Simulation summary

* hexagonal As<sub>2</sub>AuBa<sub>2</sub>Li in P-6m2: PET-OMAD-S (machine-learned potential) formation energy -0.94 eV per atom
* tetragonal Hf<sub>3</sub>NiRh<sub>4</sub> in P4/mmm: PET-OMat-S (machine-learned potential) formation energy -0.72 eV per atom
* SrMnNiGa2 in C2: GGA-PBEsol formation energy -0.20 eV per atom
* tetragonal AsLa<sub>4</sub>S<sub>7</sub> in P-4m2: GGA-PBEsol formation energy -1.83 eV per atom
* orthorhombic FeHZr in Pmma: SOGGA (remark: doubtful: it includes the strain energy of another functional's geometry) formation energy -0.34 eV per atom
* Rb2SiH5F in I4mm: r²SCAN formation energy -0.79 eV per atom
* MgHf2Ni4Al in P-3m1: mBEEF (remark: doubtful: it includes the strain energy of another functional's geometry) formation energy -0.53 eV per atom
* TaAu3 in Pm-3m: mBEEF formation energy 0.26 eV per atom
* hexagonal Hf<sub>3</sub>PdSb<sub>2</sub>Zr<sub>3</sub> in P-62m: SCAN (remark: doubtful: it includes the strain energy of another functional's geometry) formation energy -0.70 eV per atom
* orthorhombic GeNi<sub>3</sub>PdRu<sub>2</sub>Si<sub>2</sub> in Amm2, Amm2 chemical order, 33% hetero-pairs: r²SCAN formation energy -0.46 eV per atom
* hexagonal C<sub>2</sub>GaMo<sub>4</sub>P in P-6m2: RPA@r2SCAN formation energy -0.18 eV per atom
* C6H6N2OTe2 in P21: LDA (remark: doubtful: it includes the strain energy of another functional's geometry) formation energy -0.03 eV per atom
* hexagonal PoTi in P6<sub>3</sub>/mmc: HSE06 formation energy -0.05 eV per atom
* CrAu4Mg3 in I4/mmm: r²SCAN (remark: not the ground state) formation energy -0.47 eV per atom
* orthorhombic ordered Mg<sub>0.5</sub>Cd<sub>0.5</sub>SnO<sub>2</sub> in Cmmm: LDA (remark: doubtful: it includes the strain energy of another functional's geometry) formation energy -1.50 eV per atom
* cubic Cr<sub>3</sub>Sn in Pm-3n: RPA@r2SCAN formation energy 0.14 eV per atom
* BiSeI in P21/m: rev-vdW-DF2 formation energy -0.57 eV per atom [experiment: BiSeI (Pnma): formation enthalpy = -102.7 kJ/mol (powder, 298 K, EMF of concentration cells)]
* monoclinic HgPbTe<sub>2</sub> in C2: r²SCAN formation energy -0.25 eV per atom
* rhombohedral MgS<sub>2</sub>Sc in R-3m: PET-OMAD-S (machine-learned potential) formation energy -1.67 eV per atom
* CPbZr<sub>2</sub> MAX phase: HSE06 formation energy -0.83 eV per atom
* hexagonal AlGa<sub>2</sub>N<sub>2</sub>P in P6<sub>3</sub>mc: rSCAN (remark: doubtful: it includes the strain energy of another functional's geometry) formation energy -0.52 eV per atom
* hexagonal As<sub>2</sub>Ba<sub>3</sub>Sb in P-62m: GGA-PBEsol formation energy -1.03 eV per atom
* monoclinic C<sub>5</sub>OTi<sub>6</sub> in C2/m: SevenNet-0 (machine-learned potential) formation energy -1.28 eV per atom
* tetragonal CoIrLu<sub>2</sub> in P4/mmm: GGA-PBEsol formation energy -0.56 eV per atom